- Ga$_4$PAs$_2$Sb (No. 38): GFN1-xTB (tight binding) wavenumber of the lowest-lying optical phonon at the Brillouin zone centre (negative if imaginary) 26.27 cm^-1
- Al$_3$TaLaCa$_3$O$_{12}$ (No. 38): DFT-PBEsol V/N 11 Å³ per atom
- CoZnO2 (P3m1), -1.2% biaxial strain in the (0001) plane: DFT-PBEsol V/N 11 Å³ per atom
- VLi$_2$Se$_2$ (No. 23): DFT-r2SCAN net spin moment 0.6 μ_B/atom
- CdPbTe$_2$ (No. 156): PET-OMAD-S (machine-learned potential) elastic stiffness c11 38.00 GPa, elastic stiffness c12 21.02 GPa, elastic stiffness c13 22.61 GPa, elastic stiffness c33 42.94 GPa, elastic stiffness c44 -13.74 GPa
- Lu2CoNi2B6 (Cmmm): DFT-PBE net spin moment 0.0 μ_B/atom
- YScSi$_2$O$_7$ (No. 5): DFT (LDA) calculated smallest valence-to-conduction band gap at the same k-point 4.682 eV
- rhombohedral bismuth ferrite, at p = 4 GPa: PBEsol+U largest on-site spin moment 4.266 Bohr magnetons; vs experiment: BiFeO3 (R3c) at ambient pressure: ordered moment = 3.75 μB (for Fe)
- Ni$_3$PtGeSi$_3$ (No. 6), -3% strain applied along the [100] axis: DFT (LDA) DOS near E$_F$ (about ±0.2 eV) 0.319 states/eV per atom, uniaxial tensile stress (negative in compression) -5.636 GPa
- CaCd2 (I4/mmm): LAK V/N 28 Å³ per atom
- BiSbSTe$_2$, freestanding sheet, under an in-plane biaxial strain of +4.5%: MACE-MPA-0+D3(BJ) (machine-learned potential) wavenumber of the lowest-lying optical phonon at the Brillouin zone centre (negative if imaginary) 35.41 cm^-1
- Zn8Se7Te (R3m), +1.5% uniaxial strain along [0001]: Stillinger-Weber (force field) V/N 24 Å³ per atom
- Ag$_4$SrAsSb (No. 160), -2.4% strain applied along the [0001] axis: PBE+D4 V/N 21 Å³ per atom
- Pd$_5$La (No. 191), +3% (0001) biaxial strain, out-of-plane dimension fixed: PET-MAD-S 1.6 (machine-learned potential) energy relative to the unstrained structure 29.44 meV per atom, mean in-plane normal stress in the tension-positive convention 8.003 GPa
- Co$_8$NbTi$_3$ (No. 160): vdW-DF calculated band gap E$_g$ 0.0 eV
- Sn$_3$Ge$_3$P$_8$ (No. 166): MACE-MPA-0 (machine-learned potential) bulk modulus B$_0$ 69 GPa
- indium(III) oxide (No. 148): r²SCAN+rVV10 bulk modulus B$_0$ 144 GPa; vs experiment: In2O3 (cubic, Ia-3): bulk modulus = 194.24 GPa
- Fe$_3$LiF$_7$ (No. 15): DFT-r2SCAN largest on-site spin moment 3.710 Bohr magnetons
- Al2B3N5 (C2), +3% biaxial strain in the (001) plane: DFT-PBEsol calculated band gap E$_g$ 3.2 eV
- TiCa$_2$SiO$_6$ (No. 123): DFT-PBE V/N 11 Å³ per atom; vs experiment: TiCa2SiO6 (Fm-3m): volume = 10.17 Å³/atom (diffraction)
- SnPb (No. 166), under biaxial strain of -3% in the (10$\bar{1}$0) plane: DFT-PBE wavenumber of the lowest-lying optical phonon at the Brillouin zone centre (negative if imaginary) 30.18 cm^-1
- SnGeO$_4$ (No. 113): DFT-PBE V/N 11 Å³ per atom
- ReSTe (No. 164): PBE+D3(BJ) wavenumber of the lowest-lying optical phonon at the Brillouin zone centre (negative if imaginary) 15.59 cm^-1
- TiTa$_2$ZrSi$_4$ (No. 25): PET-OMAD-S (machine-learned potential) (remark: doubtful: it relaxed to a cell whose proportions differ from the given one's by over 8%) formation energy from the elements -0.5 eV/atom